Calculated properties

SnSi5Ge6 (P3m1); SevenNet-l3i5 (machine-learned potential) (remark: without LO-TO splitting); highest Γ-point phonon frequency: 415 cm⁻¹
Ge2MgSb4Sn (Cm); MACE-MPA-0 (machine-learned potential); cell volume per atom: 27 Å^3/atom
wurtzite gallium antimonide; PET-OMAD-S (machine-learned potential); C44: 22.66 GPa; Poisson's ratio νH in the Hill approximation: 0.266; empirically estimated Vickers hardness: 3.985 GPa; polycrystalline longitudinal sound velocity: 3.854 km s⁻¹; vt (polycrystal): 2.175 km s⁻¹; θD from elastic constants: 235.8 K; vs experiment: GaSb (F-43m): longitudinal speed of sound 4.3 km/s, transverse speed of sound 2.52 km/s, Debye temperature 266 K; GaSb (zincblende, F-43m): Poisson's ratio 0.31, hardness 450 kgf/mm²
AgAu3In2 (C2/m), 6 GPa; r²SCAN; electronic DOS in a window of about ±0.2 eV centered on the Fermi energy: 0.259 states/eV per atom
CaPI (Fmmm); GGA-PBE; cell volume per atom: 31 Å^3/atom
LaPtSb (F-43m); PET-OMat-S (machine-learned potential); compression modulus: 86 GPa
LiCdH2 (P4/mmm); GGA-PBEsol; cell volume per atom: 12 Å^3/atom
NbO2S2Y (P-4m2); GGA-PBE; lattice parameter a: 4.074 angstrom; cell length c: 6.088 angstrom; ρ: 4.566 g/cm3; average nearest-neighbor distance: 2.335 angstrom
rock-salt CsF (Fm-3m); GGA-PBEsol; theoretical band-gap energy: 5.4 eV; vs experiment: band gap 9.8 eV (single crystal, direct)
Mg2O6SiTi (R3), uniaxial strain ε = +1% along [0001]; GGA-PBE (remark: without LO-TO splitting); highest Γ-point phonon frequency: 703 cm⁻¹
CdGa2O4 (R3m), +4.5% shear strain between [1-100] and [0001]; GGA-PBE (remark: doubtful); directional harmonic mean hole mass ⟨1/mh*⟩⁻¹: 2.168 m_e
SSe2Sn5Te2 (Imm2), +3% biaxial strain parallel to (100); GGA-PBEsol; largest S–ligand distance in the first coordination shell: 3.153 angstrom; strain perpendicular to the (100) plane: -1.804 %
Nb2VN3 (P-6m2), at 16 GPa; GGA-PBEsol; theoretical band-gap energy: 0.0 eV
P4Re2TaW (Amm2); PET-OMat-S (machine-learned potential); lowest ω_opt(Γ) (< 0 if imaginary): 77.53 cm⁻¹
EuGe2Zn2 (P4/nmm), [110]–[001] shear strain: +1.5%; GGA-PBE; average nearest-neighbor distance: 2.677 angstrom; minimum first-shell coordination distance d_min of Eu: 3.300 angstrom; largest Eu–ligand distance in the first coordination shell: 3.463 angstrom
CdHgS2 (P3m1); LDA (remark: without LO-TO splitting); highest Γ-point phonon frequency: 320 cm⁻¹
CoSb9Ti5 (P4/n); GGA-PBE; lattice parameter a: 8.690 angstrom; cell length c: 8.377 angstrom
O7Sc2SiZr (Cm); SevenNet-l3i5 (machine-learned potential); compression modulus: 115 GPa
Cd6Mg2S3Se5 (Cm), +2% biaxial strain parallel to (001); r²SCAN; electron effective mass: 0.15 m_e
PbGa2O4 (Cc); GGA-PBE; cell volume per atom: 16 Å^3/atom; vs experiment: PbGa2O4 (P1): volume 15.07 Å³/atom (diffraction)
B2 RuSc (Pm-3m), 4 GPa; MACE-MPA-0 (machine-learned potential); cell volume per atom: 16 Å^3/atom; vs experiment: RuSc (Pm-3m) at ambient pressure: volume 16.43 Å³/atom (diffraction)
Ru3ZrN4 (C2/m); PET-MAD-S 1.6 (machine-learned potential); formation energy from the elements: -0.1 eV atom⁻¹
Al4SSe3 (P3m1), +3% biaxial strain parallel to (0001); r²SCAN; electron effective mass: 0.69 m_e
tetragonal SrC2 (I4/mmm), -3% uniaxial strain along [110]; GGA-PBE; total energy per atom referenced to zero strain: 6.174 meV/atom; stress along the uniaxial loading direction (positive for tension): -3.080 GPa